| Formula | Space group | System | Method | Volume [Å³/atom] | observed |
|---|---|---|---|---|---|
| K2NiF6 | Fm-3m | - | r²SCAN+U | 14 | - |
| KRhBi₆ intermetallic | No. 148 | - | DFT-r2SCAN | 32 | - |
| hexagonal Laves phase WBe₂ | - | treated as non-magnetic | DFT-r2SCAN | 10 | - |
| RbRu₂O₅Cl | No. 8 | - | r²SCAN+rVV10 | 17 | - |
| lithium borofluoride | No. 82 | - | PBE0 | 16 | LiBF4 (P3121): volume = 12.67 Å³/atom (200 K, diffraction) |
| cubic vanadium(IV) carbide | - | - | DFT-r2SCAN | 9 | volume = 9.14 Å³/atom (diffraction) |
| RbBePO4 | Pna21 | - | DFT-r2SCAN | 13 | - |
| strontium titanium nitride SrTiN₂ | No. 129 | - | DFT-r2SCAN | 15 | - |